{"compound": "orthorhombic CsRbPdH4", "space_group": "#47", "method": "PBEsol", "energy of formation [eV per atom]": -0.3}
{"compound": "tetragonal ordered HfSi0.5Ge0.5O4", "space_group": "#119", "method": "r2SCAN", "energy of formation [eV per atom]": -3.1}
{"compound": "MgTaRh2", "space_group": "I4/mmm", "method": "r2SCAN", "energy of formation [eV per atom]": -0.6}
{"compound": "WHfMoO6", "space_group": "P312", "method": "r2SCAN", "density of states within about 0.2 eV of the Fermi level [states/eV per atom]": 0.400, "spin polarisation near the Fermi level [%]": -99.96, "largest spin moment on one atom [μB]": 1.556}
{"compound": "orthorhombic TiV2", "space_group": "#65", "method": "r2SCAN", "volume [Å³ per atom]": 15}
{"compound": "rhombohedral ordered InP0.75As0.25", "space_group": "#160", "method": "PET-OMat-S (machine-learned potential)", "mean lattice thermal conductivity at 300 K [W/(m K)]": 28.32, "lattice thermal conductivity across the c axis at 300 K [W/(m K)]": 29.56, "lattice thermal conductivity along the c axis at 300 K [W/(m K)]": 25.85, "mean lattice thermal conductivity at 300 K with a single isotope of each element [W/(m K)]": 28.42}
{"compound": "tetragonal HfPtPdAg", "space_group": "#119", "method": "r2SCAN", "density of states within about 0.2 eV of the Fermi level [states/eV per atom]": 0.340, "mean Fermi velocity [10⁵ m/s]": 5.962}
{"compound": "rhombohedral CdPb3Se3Te", "space_group": "#160", "method": "GFN1-xTB (tight binding)", "remark": "without LO-TO splitting", "top optical phonon [cm⁻¹]": 186}
{"compound": "rhombohedral ordered Ba0.5Sr0.5Te", "space_group": "#160", "method": "r2SCAN", "static permittivity": 11}
{"compound": "In3GaAlAs5", "space_group": "R3m", "method": "GFN1-xTB (tight binding)", "remark": "without LO-TO splitting", "top optical phonon [cm⁻¹]": 321}
{"compound": "rhombohedral BaSrZnGe", "space_group": "#160", "method": "PBEsol", "volume [Å³ per atom]": 34}
{"compound": "tetragonal BaSr2CaPd", "space_group": "#123", "method": "MS-PBEl", "volume [Å³ per atom]": 46}
{"compound": "monoclinic ordered In0.25Al0.75As0.25Sb0.75", "space_group": "#6", "method": "r²SCAN+D3(BJ)", "energy of formation [eV per atom]": -0.3}
{"compound": "rhombohedral Sr2ScSbO6", "space_group": "#148", "method": "SevenNet-0+D3(BJ) (machine-learned potential)", "remark": "without LO-TO splitting", "top optical phonon [cm⁻¹]": 754}
{"compound": "trigonal TiTaHfRu3", "space_group": "#156", "method": "PET-MAD-S 1.6 (machine-learned potential)", "elastic constant C44 [GPa]": 90.56, "Poisson's ratio (Hill average)": 0.280, "longitudinal speed of sound in a polycrystal [km/s]": 4.720, "transverse speed of sound in a polycrystal [km/s]": 2.611, "elastic Debye temperature [K]": 344.7}
{"compound": "orthorhombic MnNi", "space_group": "#65", "method": "PET-OMat-S (machine-learned potential)", "volume [Å³ per atom]": 11, "observed": "MnNi (P4/mmm): volume = 11.89 Å³/atom (diffraction)"}
{"compound": "Cd3ZnTe3S", "space_group": "Pmm2", "system": "-2% uniaxial strain along [001]", "method": "PBEsol", "lowest optical phonon at the zone centre (negative if imaginary) [cm⁻¹]": 29.78}
{"compound": "triclinic Ag4S3O3", "space_group": "#1", "method": "M11", "theoretical smallest direct gap [eV]": 5.319}
{"compound": "infinite-layer SrCuO2", "space_group": "#123", "system": "(001)-plane biaxial strain: +0.8%", "method": "optPBE-vdW", "theoretical band gap [eV]": 0.0, "observed": "unstrained SrCuO2 (phase not stated): optical gap = 1.8 eV"}
{"compound": "Ag2HgSiS2Se2", "space_group": "C2", "method": "vdW-DF2", "volume [Å³ per atom]": 27}
{"compound": "wolframite-type NiMoO4", "space_group": "#13", "system": "(010)-plane biaxial strain: +2%", "method": "r²SCAN+rVV10", "remark": "not the ground state", "net moment [μB per atom]": 0.3}
{"compound": "tetragonal BeZnS2", "space_group": "#122", "method": "r2SCAN", "mean lattice thermal conductivity at 300 K [W/(m K)]": 19.55, "lattice thermal conductivity across the c axis at 300 K [W/(m K)]": 19.89, "lattice thermal conductivity along the c axis at 300 K [W/(m K)]": 18.86, "mean lattice thermal conductivity at 300 K with a single isotope of each element [W/(m K)]": 20.59}
{"compound": "tetragonal KTlH2F4", "space_group": "#97", "method": "HSE06", "volume [Å³ per atom]": 15}
{"compound": "HgBe3STe3", "space_group": "Amm2", "method": "vdW-DF2", "volume [Å³ per atom]": 25}
{"compound": "triclinic ordered AuAlSe0.5S1.5", "space_group": "#1", "method": "PBEsol", "volume [Å³ per atom]": 19}
{"compound": "SrNi2SiGe", "space_group": "Fmm2", "method": "optB86b-vdW", "remark": "doubtful: it includes the strain energy of another functional's geometry", "energy of mixing from SrNi2Si2 and SrNi2Ge2 in the I4/mmm structure [meV/atom]": -0.583}
{"compound": "tetragonal Al2SSe2", "space_group": "#109", "method": "r2SCAN", "density [g/cm³]": 2.961, "lattice constant a [Å]": 6.984, "lattice constant c [Å]": 11.22, "mean distance from Al to its 4 nearest neighbours [Å]": 2.378}
{"compound": "rhombohedral Sr2FeCuO6", "space_group": "#148", "method": "MACE-MPA-0 (machine-learned potential)", "remark": "doubtful", "elastic constant C44 [GPa]": 59.69, "Poisson's ratio (Hill average)": 0.281, "longitudinal speed of sound in a polycrystal [km/s]": 6.077, "transverse speed of sound in a polycrystal [km/s]": 3.355, "elastic Debye temperature [K]": 486.3}
{"compound": "tetragonal Cs2TeCl4Br2", "space_group": "#139", "method": "r²SCAN+D3(BJ)-ATM", "volume [Å³ per atom]": 33}
{"compound": "tetragonal HfIr2Cu", "space_group": "#123", "method": "HSE06", "theoretical band gap [eV]": 0.0}
{"compound": "tetragonal Pd2CuAl3", "space_group": "#123", "method": "PBEsol", "lowest optical phonon at the zone centre (negative if imaginary) [cm⁻¹]": 91.52, "resistivity from phonons at 300 K (in the basal plane) [μΩ cm]": 8.139, "resistivity from phonons at 300 K (along c) [μΩ cm]": 13.08, "electron-phonon coupling constant λ": 0.369, "electrons' mean free path at 300 K [nm]": 14.04}
{"compound": "cubic PtGe2", "space_group": "#225", "method": "r2SCAN", "remark": "without LO-TO splitting", "top optical phonon [cm⁻¹]": 169}